* Zn₁₀SeSTe₈ (C222): GAM calculated minimum vertical band gap 1.442 eV
* LaScO₃ (lanthanum scandium oxide) (P2/c), on the lattice of LaLuO3: HISS calculated minimum vertical band gap 5.728 eV; vs expt.: unstrained LaScO3 (Pnma): band gap = 6.0 eV (onset of optical conductivity)
* InCd₂AgSe₄ (I4̄2m): HSE06 calculated minimum vertical band gap 1.202 eV
* Pb₂SnO₄ (lead orthostannate) (I4/mmm): DD-RSH-CAM calculated minimum vertical band gap 3.545 eV
* TaSrNO₂ (Pmc2₁), -1% uniaxial strain along [010]: r2SCAN calculated minimum vertical band gap 1.553 eV; vs expt.: unstrained TaSrNO2 (perovskite, I4/mcm): optical gap = 2.1 eV (powder, from absorption onset wavelength, diffuse reflectance)
* Bi₂O₂Se (bismuth oxyselenide) (I4/mmm), -1.5% uniaxial strain along [100]: HSE06 calculated minimum vertical band gap 2.129 eV, harmonic mean of the directional hole effective masses 0.448 m₀, strain energy 1.758 meV/atom, uniaxial stress (tension positive) -2.017 GPa; vs expt.: unstrained Bi2O2Se (I4/mmm): hole mass = 2.41 m_e (single crystal, longitudinal, ARPES)
* Sn₂CdMg₂S₅ (R3m): r2SCAN calculated minimum vertical band gap 1.025 eV
* Bi₂Ca₅O₂ (P4/mmm), +3.6% biaxial strain in the (001) plane: GW (G0W0@HSE06) calculated minimum vertical band gap 2.293 eV, median optical transition energy 5.195 eV
* N-diniobium pentoxide, -3.6% biaxial strain in the (001) plane, other dimensions held: r2SCAN+rVV10 calculated minimum vertical band gap 2.635 eV; vs expt.: unstrained Nb2O5 (orthorhombic, Pbam): band gap = 3.5 eV
* RhSrBaH₅ (Imm2), +2.4% uniaxial strain along [100]: HSE06 (remark: doubtful: the k-points may have missed a band edge, or a crossing of bands) calculated minimum vertical band gap 1.300 eV
* PtFeHf₂Sb₂ (I4̄2d): HSE06 calculated minimum vertical band gap 1.767 eV
* Mg2Nb2O7 (C2/m): r2SCAN calculated minimum vertical band gap 3.997 eV
* Al₂PAs (R3m), -2.4% biaxial strain in the (10-10) plane: DSH calculated minimum vertical band gap 2.928 eV
* PtLaSbO₆ (P312), -1.6% biaxial strain in the (10-10) plane: B3LYP calculated minimum vertical band gap 4.606 eV
* BaSr3Zr4O12 (Amm2): BLYP calculated minimum vertical band gap 3.522 eV
* Na2BaBe2F8 (R-3m): PBEsol calculated minimum vertical band gap 6.872 eV